formula, symmetry, case, functional, remark, result, measured
tetragonal Ir₅Co₄ intermetallic, "I4/mmm, tetragonal", "(1 1 0)-oriented surface, 11.0 Å thick film", r2SCAN, not the ground state, density of states N(E) averaged over approximately EF ± 0.2 eV 1.134 states/eV per atom; spin polarization around the Fermi energy -18.51 %; maximum local spin moment 2.159 Bohr magnetons, -
cubic antiperovskite Ca₃SnO, -, "Bi on the Sn site (Bi_Sn), doped with 12.5% bismuth", r2SCAN, -, theoretical HOMO-LUMO gap 0.000 eV, -
cubic ScAuAgGa intermetallic, "F4̄3m, cubic", "(1 1 0)-oriented surface, 4.6 Å thick film", PBEsol, -, density of states N(E) averaged over approximately EF ± 0.2 eV 0.517 states/eV per atom, -
Cu3AsS4, Pmn21, "I substituting for S (site 2 of 3), 1 in 16", r2SCAN, -, unit-cell parameter a 7.422 Å; unit-cell edge length b 6.461 Å; unit-cell edge length c 6.260 Å; mean dopant–neighbour distance over the 4 closest atoms 2.725 Å; relative change in mean atomic volume 3.684 %, -
monoclinic Sn₃GeSe₄, "P2/c, monoclinic", "(1 1 0)-oriented surface, 10.5 Å thick film", WC, -, E_vac − E_CBM 3.69 eV, -
tetragonal BaCo₂Si₂ (barium cobalt silicide), "I4/mmm, tetragonal", -, LDA, doubtful: it includes the strain energy of another functional's geometry, ΔEf -0.56 eV/atom, -
orthorhombic Cd₂OSe, "Cmc2₁, orthorhombic", "(1 0 0)-oriented surface, 9.3 Å thick film", BEEF-vdW, -, IP 5.71 eV, -
tetragonal BaPt₂Ga₂ intermetallic, "P4/nmm, tetragonal", "neutral Ba-site vacancy (V_Ba), periodic cell with 30 atoms", BEEF-vdW, -, density of states N(E) averaged over approximately EF ± 0.4 eV 0.516 states/eV per atom, -
Hf4NbC2N3, Cm, "Si substituting for C (site 1 of 2), 1 in 6", BEEF-vdW, -, density of states N(E) averaged over approximately EF ± 0.4 eV 0.294 states/eV per atom, -
La2Rh5B4, Fmmm, "Co substituting for Rh (site 1 of 3), 1 in 15", PBEsol, -, substitutional energy 0.81 eV, -
orthorhombic SrAg₂GeS₄, "I222, orthorhombic", "(0 0 1)-oriented surface, 3.8 Å thick film", r2SCAN+SOC, -, IP 5.76 eV, -
tetragonal LaHfRh₂ intermetallic, "P4/mmm, tetragonal", "neutral Rh-site vacancy (V_Rh), 32-atom cell, μi = μi(pure element)", PET-OMat-S (machine-learned potential), -, formation enthalpy 1.92 eV, -
tetragonal Sc₂S (scandium sulfide), "P4/nmm, tetragonal", "neutral Sc-site vacancy (V_Sc) (5-fold site), periodic cell with 24 atoms", r2SCAN, -, mean outward relaxation of the nearest neighbours around the defect -0.008 Å; greatest distance moved by any host atom 0.090 Å, -
Zr3Ir2PdAl3, P-62m, "(10-10) surface, 6.2 Å film", r2SCAN, -, work function φ 3.72 eV, -
rhombohedral Sr₂PdZnAl₆ intermetallic, "R3̄, rhombohedral", "In on the Al site (In_Al), on 1 of 24 sublattice sites", PET-MAD-S 1.6 (machine-learned potential), -, substitutional energy 0.14 eV, -
α-PbO2-type GeO₂, "Pbcn, orthorhombic", "Co on the Ge site (Co_Ge), on 1 of 8 sublattice sites", r2SCAN, -, net magnetic moment of the simulation cell (spin only) 5 Bohr magnetons; maximum local spin moment 3.212 Bohr magnetons, -
orthorhombic Pd₂Sn, -, "Ti on the Sn site (Ti_Sn), on 1 of 8 sublattice sites", r2SCAN, -, density of states N(E) averaged over approximately EF ± 0.4 eV 0.394 states/eV per atom, -
IrRh2Ni2Al5, R3m, "(11-20) surface, 8.3 Å film", PBEsol, -, specific surface energy 1.88 J m-2, -
cubic CaF₂ (calcium fluoride), "Fm3̄m, cubic", "Te on the Ca site (Te_Ca), on 1 of 8 sublattice sites", HSE06, -, theoretical width of the largest electronic gap close to EF 3.147 eV; theoretical HOMO-LUMO gap 2.619 eV; net magnetic moment of the simulation cell (spin only) 2 Bohr magnetons; maximum local spin moment 0.642 Bohr magnetons, undoped CaF2 (Fm-3m): optical gap = 11.2 eV (VUV reflectance)
SrZrO3, Pnma, "P substituting for O (site 2 of 2), 8.33% P", BEEF-vdW, -, theoretical HOMO-LUMO gap 0.308 eV, -
rhombohedral Cr₃GaHfSe₈ (chromium gallium hafnium selenide), "R3m, rhombohedral", "neutral F at an interstitial site (Fᵢ), 26-atom cell, μi = μi(pure element)", r2SCAN+rVV10, -, formation enthalpy -1.19 eV, -
rhombohedral AuAg₄ intermetallic, "R3̄m, rhombohedral", "(101̄1)-oriented surface, 9.9 Å thick film", HSE06, -, theoretical band gap 0.00 eV, -
monoclinic TeS₂, "C2, monoclinic", "2D slab, 4 ML", rev-vdW-DF2, -, hole effective mass (harmonic mean over directions) 0.351 mₑ, -
monoclinic Li₄SnPbS₄Se₂, "Cm, monoclinic", -, PBEsol, -, ΔEf -0.79 eV/atom, -